DFT results

With PBEsol, we obtain for K2SrTa2O7 (space group I4/mmm) (at 9 GPa) a static dielectric constant ε_0 of 32.6.

Calculations on KYS₂ (space group R3̄m) ((112̄0) biaxial strain, ε_∥ = +2%, ε_⊥ = 0) with r2SCAN yield a static dielectric constant ε_0 of 11.7.

With PBEsol, we obtain for Ca4Mg2Sb3As (space group Cm) (remark: doubtful) a static dielectric constant ε_0 of 17.7.

Calculations on AgInC4N4 (space group P-43m) (at 6 GPa) with PBEsol yield a static dielectric constant ε_0 of 4.2.

With PBEsol, we obtain for BaCdPt₂O₆ (space group Amm2) (remark: doubtful) a static dielectric constant ε_0 of 18.4.

Calculations on RbAg₃Te₂ (space group P3̄m1) (+1.6% (0001) biaxial strain) with r²SCAN+D4 yield a static dielectric constant ε_0 of 7.1.

Calculations on MgZn₇O₈ (space group P3m1) with PBEsol (remark: doubtful) yield a static dielectric constant ε_0 of 9.5.

Calculations on Hf₂ZrTiO₈ (space group Cmm2) (-2.4% (001) biaxial strain) with r2SCAN yield a static dielectric constant ε_0 of 52.1.

Calculations on Zn2SiO4 (space group I-42d) with PBEsol yield a static dielectric constant ε_0 of 9.5. In experiments on Zn2SiO4 (willemite, R-3), the static permittivity is 6.6 (ceramic, at microwave frequency).

With PBEsol, we obtain for Ga₄P₃As (space group P3m1) (remark: doubtful) a static dielectric constant ε_0 of 12.8.

With r2SCAN, we obtain for chalcopyrite CuAlSe2 (space group I-42d) a static dielectric constant ε_0 of 8.9. Experiment gives it a static permittivity of 8.28 (in the basal plane, polarised infrared reflectivity).

Calculations on Rb₃LaCl₆ (space group R3̄) with PBEsol yield a static dielectric constant ε_0 of 5.9.

Calculations on Rb₂AgInCl₆ (space group Fm3̄m) (in the Rb₂AgGaCl₆ lattice) with r2SCAN yield a static dielectric constant ε_0 of 8.8.

Calculations on pyrochlore Lu2Zr2O7 (space group Fd-3m) with PBEsol yield a static dielectric constant ε_0 of 72.3.

With r2SCAN, we obtain for Ca4N2HCl (space group R-3m) a static dielectric constant ε_0 of 13.8.

With r²SCAN+D3(BJ), we obtain for InNbO₄ (space group Pnc2) a static dielectric constant ε_0 of 19.2.

With r²SCAN+D3(BJ)-ATM, we obtain for SrAgSCl (space group P4/nmm) (+1.2% uniaxial strain along [001]) a static dielectric constant ε_0 of 25.7.

Calculations on AgMg₂AlS₄ (space group I4̄2m) with PBEsol yield a static dielectric constant ε_0 of 7.4.

Calculations on AgZnAsO4 (space group I-4) with r²SCAN+D3(BJ)-ATM yield a static dielectric constant ε_0 of 7.8.

Calculations on SrCaNBr (space group P3̄m1) (in the SrCaNI lattice) with SG4 yield a static dielectric constant ε_0 of 19.6.

Calculations on rhombohedral LaAlO₃ with r²SCAN+D4 yield a static dielectric constant ε_0 of 26.2. Measurements on it find a static permittivity of 23.4 (perovskite, at microwave frequency).

With PBEsol, we obtain for Mg₂V₂O₇ (space group C2/m) (remark: doubtful: two programs disagree under PBEsol) a static dielectric constant ε_0 of 47.4. When Mg2V2O7 (P-1) is measured, the static permittivity is 10.5 (polycrystal, microwave dielectric measurement).

With PBEsol, we obtain for ilmenite-type ZnGeO₃ (+1.5% (112̄0) biaxial strain) a static dielectric constant ε_0 of 16.5.

With r2SCAN, we obtain for RbK4CuO2Se (space group P4/mmm) a static dielectric constant ε_0 of 7.4.

With r2SCAN, we obtain for Sr₂Ca₄GeO₈ (space group I4/mmm) a static dielectric constant ε_0 of 15.8.

With r2SCAN, we obtain for LiHSe (space group Cc) a static dielectric constant ε_0 of 5.1.

With r2SCAN, we obtain for Li2SnGeSe3S (space group Cm) a static dielectric constant ε_0 of 23.5.

With r2SCAN, we obtain for CaY₂TiO₆ (space group R3) (in the CaIn₂TiO₆ lattice) a static dielectric constant ε_0 of 15.9.

With r2SCAN, we obtain for scheelite-type SrMoO₄ (space group I4₁/a) (+1.5% (100) biaxial strain) a static dielectric constant ε_0 of 9.4. When unstrained SrMoO4 (I41/a) is measured, the static permittivity is 9.49 (ceramic, microwave frequency).

Calculations on GaAl2N3 (space group Imm2) (at 10 GPa) with r2SCAN yield a static dielectric constant ε_0 of 8.1.

With PBEsol, we obtain for Cs₂Ti₂O₅ (space group C2/m) a static dielectric constant ε_0 of 12.2.

With r2SCAN, we obtain for KNaLiAlH₆ (space group F4̄3m) a static dielectric constant ε_0 of 11.9.